Simulation summary

Pt$_{3}$PdBi$_{8}$ (space group R-3), (0001)-oriented surface, t$_{film}$ = 3.9 Å / PBE / density of states within about 0.2 eV of the Fermi level 0.268 states/eV per atom
ordered Sn$_{0.5}$Si$_{0.5}$O$_{2}$ (space group P-42$_{1}$m), (100)-oriented surface, t$_{film}$ = 4.5 Å / r2SCAN / calculated smallest direct gap 3.421 eV
ordered Cd$_{0.5}$Zn$_{0.5}$Te (space group P3m1), (11-20)-oriented surface, t$_{film}$ = 13.3 Å / LDA / calculated smallest direct gap 1.451 eV
Ta$_{2}$O$_{5}$ (space group Cmmm), (010)-oriented surface, t$_{film}$ = 13.0 Å / r2SCAN / ionization energy 5.9 eV
Co2HfSi2 (space group I4/mmm), (100) surface, 7.4 Å film / PBEsol / mean distance to the nearest neighbour 2.315 Å / distance between the film's outermost nuclei 5.859 Å / shortest distance between two atoms 2.177 Å
ordered In$_{0.75}$Ga$_{0.25}$N (space group Cm), (010)-oriented surface, t$_{film}$ = 6.9 Å / HSEsol / calculated band gap 1.6 eV
Ge2SSe (space group Cm), (010) surface, 7.7 Å film / RPBE (remark: doubtful: it includes the strain energy of another functional's geometry) / surface energy 0.0 J/m2
SnPtSe4 (space group C2/m) / PBE+D3(BJ) / mean spacing of the layers 5.475 Å
HfSiO$_{4}$ (space group Pmmm) / MACE-MPA-0 (machine-learned potential) / formation energy -3.0 eV/atom; vs experimental value: HfSiO4 (I41/amd): formation enthalpy -2050 kJ/mol (powder, 298 K, drop solution calorimetry)
Fe$_{3}$Co$_{2}$Ni (space group Cmmm), (010)-oriented surface, t$_{film}$ = 11.7 Å / PBE / mean distance to the nearest neighbour 2.431 Å / distance between the film's outermost nuclei 9.898 Å / shortest distance between two atoms 2.360 Å
L10 AuAg (space group P4/mmm), (101) surface, 7.2 Å film / MACE-MPA-0 (machine-learned potential) / surface energy 0.7 J/m2
tetragonal Cu$_{2}$HgI$_{4}$, (101)-oriented surface, t$_{film}$ = 5.6 Å / PBE / electron affinity 4.1 eV